Calculated properties

- AuNiTe2 (R-3m): HSE06 (remark: doubtful: it includes the strain energy of another functional's geometry) formation energy -0.08 eV/atom
- dinickel silicide (#225): HSEsol computed energy band gap 0.00 eV [measured: Ni2Si (Pnma): band gap 0 eV (metallic, no gap)]
- In2S2Se (Immm): HSE06 (remark: without LO-TO splitting) highest phonon wavenumber at q = 0 (without LO–TO splitting) 316 cm^-1
- Ba2SnS4 (#11): r2SCAN volume 30.1 A^3/atom [measured: Ba2SnS4 (Pna21): volume 29.54 Å³/atom (diffraction)]
- AlZn2SbSO5 (#1), keeping the ScZn2SbSO5 lattice: r²SCAN+D3(BJ) (remark: doubtful) average ε_∞ 5.210, directionally averaged long-wavelength refractive index 2.283
- MnCo5 (#189): PET-OMat-S (machine-learned potential) bulk modulus 95 GPa
- InGaAlN3 (#156), (11-20) plane strained biaxially by -2%: r2SCAN (remark: without LO-TO splitting) highest phonon wavenumber at q = 0 (without LO–TO splitting) 795 cm^-1
- C54 titanium disilicide, uniaxial strain ∥ [100]: -2.4%: r2SCAN lowest optical-branch frequency at the BZ center (negative for an imaginary mode) 196.3 cm^-1